DFT results

Formula	Symmetry	Method	Remark	Top optical phonon [cm⁻¹]	experiment
trigonal zinc selenide	No. 156	DFT (r2SCAN)	without LO-TO splitting	247	ZnSe (zinc blende, F-43m): highest zone-centre phonon 205 cm⁻¹ (powder, 300 K, Raman scattering)